crystal	symmetry	system	experiment	method	remark	result
SnS₂ (tin disulfide)	-	2D form, +2.4% biaxial strain in its plane	-	r2SCAN	doubtful	direction-averaged hole mass m_h (harmonic mean) 0.528 m₀
monoclinic Au2 S3 Se1 Si1 Zn1	No. 8	-	-	evGW0@r²SCAN	-	E_onset (α = 10 μm⁻¹) 3.067 eV; R(589 nm) 23.24 %; 589 nm refractive index 2.861; k at 589 nm 0.001; 193 nm refractive index 2.155; k at 193 nm 1.658
monoclinic Hf1 Se6 Ta1 Zr1	No. 8	on the lattice of HfZrTaS6	-	r²SCAN+D3(BJ)	-	average DOS within approximately ±0.2 eV of the Fermi level 0.281 states/eV per atom; shear modulus (VRH average) 45.78 GPa; aggregate Young's modulus Y (VRH) 113.9 GPa; ν_H 0.244
orthorhombic Cr2 F7 K1	No. 65	-	-	MGGAC	not the ground state	calculated band gap 1.58 eV
Nb3Fe2Au	P4/mmm	-	-	HSE06	doubtful	volume 16.2 Å^3/atom
monoclinic Cd1 Cu2 S3 Se1 Si1	No. 8	-	-	MACE-MPA-0 (machine-learned potential)	-	shear modulus (VRH average) 24.28 GPa; aggregate Young's modulus Y (VRH) 64.79 GPa; ν_H 0.334; polycrystalline longitudinal sound velocity 4.663 km s⁻¹; transverse acoustic velocity v_T in polycrystalline form 2.328 km s⁻¹; Debye temperature Θ_D from the average sound velocity 284.1 K
trigonal Bi4 Cu1 In2 Ni1	No. 156	-	-	r2SCAN	-	average DOS within approximately ±0.2 eV of the Fermi level 0.593 states/eV per atom
Sr3RuO6	C2/m	-1% uniaxial strain along [100]	-	r2SCAN	-	net spin moment 0.20 μB/atom
tetragonal Mn1 Pd9 Ta2	No. 139	+1.2% uniaxial strain along [100]	-	r2SCAN	not the ground state	volume 15.2 Å^3/atom
triclinic Ge1 Se3 Tl2	No. 2	-	-	r2SCAN	-	direction-averaged hole mass m_h (harmonic mean) 0.674 m₀
PtAsS	P213	-	-	LAK	-	volume 18.9 Å^3/atom
orthorhombic Mo5 Nb6 Ni1	No. 71	-	-	PBEsol	-	volume 16.0 Å^3/atom
tetragonal Fe2 Mn1 Sn1	No. 123	-	-	MACE-MPA-0 (machine-learned potential)	doubtful: it relaxed to a cell whose proportions differ from the given one's by over 8%	volume 13.6 Å^3/atom
VNiCl4I2	C2/m	-	-	LDA	-	average DOS within approximately ±0.2 eV of the Fermi level 1.440 states/eV per atom; maximum site-projected spin moment 0.000 μ_B
trigonal O9 Sr3 Ti2 Zr1	No. 164	-	-	rigid-ion Morse (force field)	without LO-TO splitting	highest Γ-point phonon frequency 899 1/cm
LiZn2GaS4	I-42m	-2.4% biaxial strain in the (100) plane, other dimensions held	-	HSE06	-	average nearest-neighbor distance 2.285 Å; minimum first-shell coordination distance d_min of S 2.260 Å; longest S–X distance (X = first-shell neighbor) 2.343 Å
monoclinic Mo4 Nb1 W2	No. 12	-	-	PET-MAD-S 1.6 (machine-learned potential)	-	formation energy per atom -0.03 eV per atom
Heusler MnCo₂Ge	-	-1.5% biaxial strain in the (001) plane	-	PBEsol+DMFT	-	largest paramagnetic-state d-shell local moment at long times 3.328 μ_B; highest instantaneous on-site magnetic moment of the d electrons 3.522 μ_B
Zr₂GeC MAX phase	-	+2.25% biaxial strain in the (0001) plane, other dimensions held	-	r2SCAN	-	average DOS within approximately ±0.2 eV of the Fermi level 0.386 states/eV per atom; ΔE vs. the undeformed cell 17.28 meV atom⁻¹; average in-plane stress (tensile positive) 7.134 GPa
tetragonal Fe1 Si2 Ta2	No. 127	at 2 GPa	-	r2SCAN	-	unit-cell parameter a 5.872 Å; lattice constant c 4.054 Å; mass density 11.26 g/cm^3; average nearest-neighbor distance 2.394 Å; minimum first-shell coordination distance d_min of Fe 2.261 Å; longest Fe–X distance (X = first-shell neighbor) 2.261 Å
rhombohedral Hg1 Mg3 S2 Se2	No. 160	-	-	r2SCAN	-	electron band mass 0.20 m₀
orthorhombic Cu2 Mg1 Se4 Si1	No. 31	-1% uniaxial strain along [010]	unstrained Cu2 Mg1 Se4 Si1 (Pmn21): volume = 21.98 Å³/atom (293 K, diffraction)	CHGNet 0.3.0 (machine-learned potential)	-	volume 22.5 Å^3/atom
rhombohedral Cr2 I1 Li1 O6	No. 146	-	-	PET-OMat-S (machine-learned potential)	-	volume 11.3 Å^3/atom
tetragonal Cu2 Ir4 Ti1 Zr1	No. 123	+2% biaxial strain in the (100) plane, other dimensions held	-	r2SCAN	-	average nearest-neighbor distance 2.706 Å; minimum first-shell coordination distance d_min of Zr 2.771 Å; longest Zr–X distance (X = first-shell neighbor) 2.834 Å